Simulation summary

ordered ZnS0.5Se0.5 (P-4m2) (with -1% equibiaxial strain applied parallel to (001)) was studied in PBEsol, where its calculated maximum bandgap in the neighbourhood of the Fermi energy equals 1.374 eV and its calculated energy gap between occupied and unoccupied states equals 1.374 eV.

Within r2SCAN, a Si atom occupying a P lattice site in lithium zinc thiophosphate (LiZnPS4) (I-4) (1 of 5 replaced) is found to have a lattice parameter a of 5.739 angstrom, a unit-cell edge length c of 9.086 angstrom, a mean distance between the dopant and its 4 nearest neighbours of 2.115 angstrom and an atomic volume change ΔΩ/Ω_0 of 0.551 %.

Within LDA, a nanosheet of Al5GaSe4S2 (remark: doubtful) is found to have an E_vac − E_VBM of 6.1 eV.

Within HSE06@PBE, Sn substituting for Ta in Ta2O5 (C2/m) (25% Sn) (remark: doubtful) is found to have a calculated maximum bandgap in the neighbourhood of the Fermi energy of 3.104 eV. In the lab, undoped Ta2O5 (Amm2) shows a band gap of 4.0 eV (powder, diffuse reflectance).

Within PBE, the (001) surface of LiAlO2 (P41212) (7.9 Å film) is found to have an E_vac − E_VBM of 6.3 eV.

Within PBEsol, a Cu atom occupying a Ni lattice site in Al3Ni2 (R-3m) (doped with 12.5% copper) is found to have a N(E) within ~0.4 eV of E_F of 0.612 states/eV per atom.

Within PBE, the rutile titanium dioxide (1 0 0) surface (slab thickness = 9.3 Å) is found to have a calculated band gap E_g of 2.4 eV. Experimentally, bulk TiO2 (rutile, P42/mnm) has a band gap of 3.0 eV (bulk).

Within PBE+D3(BJ), W2Mo2SSe7 (P3m1) is found to have a lattice parameter a of 3.263 angstrom and a unit-cell edge length c of 25.34 angstrom.